MN15 run on In3Al3P5As in Pmm2, neutral arsenic antisite on the phosphorus site (site 4 of 5), periodic cell with 24 atoms finished: calculated maximum gap around the Fermi energy = 3.027 eV, calculated HOMO-LUMO gap = 3.027 eV
PBEsol run on GeS2 in Pc finished: calculated maximum gap around the Fermi energy = 2.366 eV, calculated HOMO-LUMO gap = 2.366 eV [measured: GeS2 (amorphous): optical gap 3.07 eV (298 K, Tauc gap)]
revM06 run on stannite Cu2CdGeSe4 in I-42m finished: calculated maximum gap around the Fermi energy = 2.699 eV, calculated HOMO-LUMO gap = 2.699 eV [measured: band gap 1.29 eV (300 K)]
LC-ωPBE run on PbSnSTe in P-1 (remark: doubtful: the k-mesh, or the interpolation on it, may be too coarse) finished: calculated maximum gap around the Fermi energy = 2.570 eV, calculated HOMO-LUMO gap = 2.570 eV
HSE06 run on In7AlAs5Sb3 in Pm finished: calculated maximum gap around the Fermi energy = 0.246 eV, calculated HOMO-LUMO gap = 0.246 eV
HISS run on CsPdO6I in P312, neutral O vacancy, 27-atom cell finished: calculated maximum gap around the Fermi energy = 1.780 eV, calculated HOMO-LUMO gap = 1.780 eV
HSE06+D3(BJ) run on CuH6N2Br in C2/c, tellurium on the bromine site, 25% Te doping finished: calculated maximum gap around the Fermi energy = 2.109 eV, calculated HOMO-LUMO gap = 0.597 eV, M_tot per cell = 1 Bohr magnetons, max. atomic spin moment m_s = 0.303 Bohr magnetons
GW (G₀W₀@HSE06) run on 1T-TiS2 in P-3m1 finished: calculated maximum gap around the Fermi energy = 0.781 eV, calculated HOMO-LUMO gap = 0.781 eV [measured: optical gap 0.7 eV (C6 (CdI2 type), 298 K, near-stoichiometric, slightly Ti-rich)]
rev-vdW-DF2 run on orthorhombic tantalum(V) nitride finished: calculated maximum gap around the Fermi energy = 1.323 eV, calculated HOMO-LUMO gap = 1.323 eV
LDA+U run on 2H-YCuO2, bromine on the oxygen site, on 1 of 16 sublattice sites finished: calculated maximum gap around the Fermi energy = 1.693 eV, calculated HOMO-LUMO gap = 0.163 eV [measured: undoped YCuO2 (phase not stated): optical gap 3.5 eV]
AM05 run on GaAl2P2Sb in Cm finished: calculated maximum gap around the Fermi energy = 0.822 eV, calculated HOMO-LUMO gap = 0.822 eV
GW (G₀W₀@r2SCAN) run on β-indium monoselenide, niobium on the selenium site, on 1 of 16 sublattice sites (remark: doubtful) finished: calculated maximum gap around the Fermi energy = 0.318 eV, calculated HOMO-LUMO gap = 0.318 eV [measured: undoped InSe (P63/mmc): band gap 1.28 eV]
HSE06 run on FeSi2 in Cmce finished: calculated maximum gap around the Fermi energy = 1.665 eV, calculated HOMO-LUMO gap = 1.665 eV [measured: band gap 0.85 eV (β, direct, approximate)]
HSE12 run on TiSnS4 in P2221 finished: calculated maximum gap around the Fermi energy = 2.714 eV, calculated HOMO-LUMO gap = 2.714 eV
HSE06 run on 3C-silicon carbide, vanadium on the silicon site, 12.5% V doping (remark: doubtful) finished: calculated maximum gap around the Fermi energy = 1.243 eV [measured: undoped SiC (3C, F-43m): band gap 2.4 eV (indirect, low temperature)]
HSE06 run on cadmium metastannate in R32 finished: calculated maximum gap around the Fermi energy = 2.066 eV, calculated HOMO-LUMO gap = 2.066 eV [measured: CdSnO3 (Pnma): optical gap 3.0 eV (at an unstated temperature)]
HSE06 run on GaAl5As6 in P-4m2, neutral gallium antisite on the aluminum site (site 2 of 3), periodic cell with 48 atoms finished: calculated maximum gap around the Fermi energy = 2.069 eV, calculated HOMO-LUMO gap = 2.069 eV
HSE06 run on CaHSBr in P6_3mc finished: calculated maximum gap around the Fermi energy = 5.358 eV, calculated HOMO-LUMO gap = 5.358 eV
r²SCAN run on Sr2OTe in Cmcm finished: calculated maximum gap around the Fermi energy = 2.026 eV, calculated HOMO-LUMO gap = 2.026 eV
HSE06 run on Sc2MnS4 in C2/m, arsenic on the sulfur site (4-fold site), on 1 of 16 sublattice sites finished: calculated maximum gap around the Fermi energy = 0.568 eV, calculated HOMO-LUMO gap = 0.241 eV, M_tot per cell = 1 Bohr magnetons, max. atomic spin moment m_s = 4.505 Bohr magnetons
HSE06 run on AgCu2BiF8 in I422, neutral silver antisite on the copper site, periodic cell with 24 atoms (remark: doubtful) finished: calculated maximum gap around the Fermi energy = 1.620 eV
HSE06 run on pinchite (Hg5O4Cl2), neutral mercury monovacancy (site 1 of 3), periodic cell with 44 atoms finished: calculated maximum gap around the Fermi energy = 1.266 eV, calculated HOMO-LUMO gap = 0.101 eV, M_tot per cell = 2 Bohr magnetons, max. atomic spin moment m_s = 0.585 Bohr magnetons
HSE06 run on InGa5P4As2 in C222, selenium on the arsenic site, on 1 of 4 sublattice sites finished: calculated maximum gap around the Fermi energy = 1.621 eV, calculated HOMO-LUMO gap = 0.000 eV
mBEEF run on silica in C2, carbon on the silicon site (site 1 of 4), 25% C doping finished: calculated maximum gap around the Fermi energy = 6.720 eV, calculated HOMO-LUMO gap = 6.720 eV [measured: undoped SiO2 (amorphous): band gap 8.8 eV (photoconductivity threshold taken as the gap)]
DD-r2SCANH run on ordered Mg2Sn1.5Ge1.5O8 in P3m1, neutral oxygen monovacancy (next to 3 Ge and 1 Mg), periodic cell with 26 atoms finished: calculated maximum gap around the Fermi energy = 4.524 eV, calculated HOMO-LUMO gap = 4.524 eV
HSE06 run on Sn2Ge2AsO7 in Cm, middle dopant–dopant configuration finished: calculated maximum gap around the Fermi energy = 0.389 eV, calculated HOMO-LUMO gap = 0.131 eV
LDA run on Ba2HfTe4 in P2_1/m, vanadium on the hafnium site, on 1 of 4 sublattice sites finished: calculated maximum gap around the Fermi energy = 0.718 eV, calculated HOMO-LUMO gap = 0.000 eV
PBE0 run on NaSr2TlCl6 in R3 finished: calculated maximum gap around the Fermi energy = 6.122 eV, calculated HOMO-LUMO gap = 6.122 eV
SOGGA run on InSn2Br5 in Fmmm finished: calculated maximum gap around the Fermi energy = 2.139 eV, calculated HOMO-LUMO gap = 2.139 eV
r²SCAN run on monoclinic HfO2 in P21/c, Mg substituting for Hf, 1 in 8 finished: calculated maximum gap around the Fermi energy = 3.960 eV, calculated HOMO-LUMO gap = 0.522 eV [measured: undoped HfO2 (monoclinic, P21/c): band gap 6.0 eV (approximate)]
DD-RSH-CAM run on nickel(II) oxide in R-3m, tellurium on the nickel site, on 1 of 14 sublattice sites finished: calculated maximum gap around the Fermi energy = 1.996 eV, M_tot per cell = 2 Bohr magnetons, max. atomic spin moment m_s = 1.806 Bohr magnetons [measured: undoped NiO (R-3m): band gap 4.0 eV (powder, O K-edge x-ray emission and absorption)]
HSE06 run on KTaO3 in C2/c, neutral Ta vacancy (6-fold site), 40-atom cell finished: calculated maximum gap around the Fermi energy = 4.243 eV, calculated HOMO-LUMO gap = 0.257 eV, M_tot per cell = 1 Bohr magnetons, max. atomic spin moment m_s = 0.200 Bohr magnetons [measured: KTaO3 (Pm-3m): band gap 3.6 eV (n-type)]